Calculated properties

optB88-vdW gives monoclinic Bi2 S1 Sb2 Se1 Te4 [Cm] a calculated band gap of 0.34 eV.

B3LYP predicts that monoclinic hafnium zirconate [P2_1/c] has a calculated band gap of 5.70 eV.

HSE06@PBE gives a sheet of HfZrSe4 [P21/m] (2 layers) (remark: doubtful: the step to a band edge, which was taken from another method's bands, may not hold here) a calculated band gap of 1.14 eV.

GW (G0W0 from PBE) predicts that hexagonal titanium(IV) oxide [P6_3/mmc] has a calculated band gap of 5.62 eV. In experiments on TiO2 (phase not stated), the band gap is 3.03 eV (0 K, direct).

PBE+D3 predicts that the (110) surface of zinc-blende aluminum monophosphide (5.8 Å thick) has a calculated band gap of 0.34 eV. In experiments on bulk AlP (zincblende, F-43m), the band gap is 2.45 eV (298 K, indirect).

HSE06@PBE gives orthorhombic S1 Se1 Sn1 [Imma] a calculated band gap of 1.10 eV. In experiments on S1 Se1 Sn1 (alloy, P-3m1), the band gap is 1.59 eV (nanostructure, diffuse reflectance).

DFT (PBEsol) gives alpha-NaFeO2-type potassium bismuth disulfide (remark: doubtful: it relaxed to a cell whose proportions differ from the given one's by over 8%) a calculated band gap of 1.40 eV. When it is measured, the optical gap is 1.55 eV (at room temperature, by diffuse reflectance, on a powder).

PBE+D3(BJ) gives the (010) surface of orthorhombic Mg1 O4 Zn3 [Amm2] (3.9 Å thick) (remark: doubtful: the cell's symmetry or starting geometry may have kept it from a lower structure) a calculated band gap of 0.00 eV. In the lab, Mg1 O4 Zn3 (alloy, P63mc) shows a band gap of 3.83 eV (film, optical absorption).

DFT (r2SCAN) predicts that LiAg3O2 [R-3m] has a calculated band gap of 1.14 eV.

HSE06@PBE predicts that hexagonal silicon(IV) oxide [P6_222] has a calculated band gap of 7.53 eV. Measurements on SiO2 (amorphous, fused silica) find a band gap of 8.7 eV.

hybrid DFT (HSE06) gives a 2D sheet of As2 Bi3 Ge3 Sb1 Se12 a calculated band gap of 0.44 eV.

DFT (PBE) gives the (10-11) surface of PtTe [R-3m] (6.8 Å film) a calculated band gap of 0.00 eV. Experimentally, bulk PtTe (R-3m) has a band gap of 0 eV (a metal, no gap).

rev-vdW-DF2 predicts that tetragonal O6 Sn1 Sr2 Ti1 [I4/m] has a calculated band gap of 3.05 eV.

HSEsol gives monoclinic Ga1 In3 Se4 [Pm] a calculated band gap of 0.99 eV.

hybrid DFT (HSE06) gives the (11-20) surface of trigonal Al1 Ga2 P2 Sb1 [P3m1] (8.1 Å thick) a calculated band gap of 1.62 eV.

PBE0@PBE gives a 2D sheet of monoclinic Hf1 S2 Se2 Zr1 [P2/m] (1-layer) a calculated band gap of 2.11 eV.

HSE06@PBE gives the (110) surface of zinc-blende SiGe [F-43m] (7.9 Å film, hydrogen-capped) a calculated band gap of 1.84 eV. When Si0.5Ge0.5 (alloy, amorphous) is measured, the optical gap is 1.45 eV (film, hydrogenated a-Si,Ge:H, about 50 at.% Ge, glow discharge, Tauc plot).

DFT (r2SCAN) predicts that rhombohedral C1 Cr1 N1 Ti1 [R3m] (remark: not the ground state) has a calculated band gap of 0.00 eV.

WC gives the (10-11) surface of trigonal tellurium [P3_121] (16.0 Å thick) a calculated band gap of 0.00 eV. In the lab, bulk Te (hexagonal, P3121) shows a band gap of 0.32 eV (electrical conductivity).

PBE+D3 gives a 2D sheet of monoclinic In2 Se1 Te1 [Cm] (1-layer) a calculated band gap of 1.49 eV.

HSE06@PBE gives the (010) surface of Cd3SSeTe [Cm] (8.7 Å film) a calculated band gap of 2.29 eV.

PBE0@PBE gives rhombohedral Bi1 Na1 Te2 [R3m] a calculated band gap of 1.91 eV.

DFT (r2SCAN) predicts that the (11-20) surface of trigonal Pb2 Se1 Sn1 Te2 [P-3m1] (8.9 Å thick) has a calculated band gap of 0.95 eV.

hybrid DFT (HSE06) predicts that the (001) surface of rock-salt RbCl [Fm-3m] (9.8 Å film) has a calculated band gap of 5.96 eV. As measured, bulk RbCl (NaCl structure, Fm-3m) has a band gap of 8.5 eV.

MS2 gives monoclinic S6 Ta2 W1 [Cm] a calculated band gap of 0.00 eV.

HSE06@PBE gives a 2D sheet of 3R-molybdenum(IV) selenide (2 monolayers) a calculated band gap of 1.72 eV. In experiments on MoSe2 (R3m), the optical gap is 1.54 eV (nanostructure, 1 layer, photoluminescence).

PBEsol+U predicts that K2NiF4-type SRO214 has a calculated band gap of 0.00 eV.

HSE06@PBE predicts that the (001) surface of GeSi2 [C2/m] (11.5 Å film, hydrogen-capped) has a calculated band gap of 1.60 eV.

HSE03 predicts that monoclinic Al1 N2 Sc1 [C2/m] has a calculated band gap of 1.68 eV.

DFT (PBEsol) predicts that the (110) surface of B20 PtGa (6.9 Å thick) has a calculated band gap of 0.00 eV. Experiment gives bulk PtGa (B20, P213) a band gap of 0 eV (a metal, no gap).

hybrid DFT (HSE06) gives a sheet of SnScSbTe4 a calculated band gap of 1.18 eV.

DFT (LDA) predicts that rhombohedral Sb2 Se1 Te2 [R3m] has a calculated band gap of 0.18 eV. As measured, Sb2 Se1 Te2 (R-3m) has a band gap of 0.34 eV (296 K, optical transmission).